{"compound": "monoclinic dicopper tin trisulfide", "method": "DFT-PBE", "lattice constant a [Å]": 6.710, "lattice constant b [Å]": 11.62, "lattice constant c [Å]": 6.741, "density [g/cm³]": 4.590, "mean distance to the nearest neighbour [Å]": 2.337, "β of the conventional cell [°]": 109.7, "experiment": "a = 6.65, b = 11.53, c = 6.66 Å (powder, on the paper's own axes), density = 4.708 g/cm³ (monoclinic, X-ray density)"}
{"compound": "L12 Pt3Ga", "space_group": "Pm-3m", "system": "-0.75% uniaxial strain along [111]", "method": "DFT-PBEsol", "lattice constant a [Å]": 3.886, "density [g/cm³]": 18.54, "mean distance to the nearest neighbour [Å]": 2.739, "shortest distance from Ga to its first shell of neighbours [Å]": 2.739, "longest distance from Ga to its first shell of neighbours [Å]": 2.757, "mean transverse strain [%]": 0.235, "experiment": "unstrained Pt3Ga (γ', AuCu3 type, Pm-3m): a = 3.892 Å"}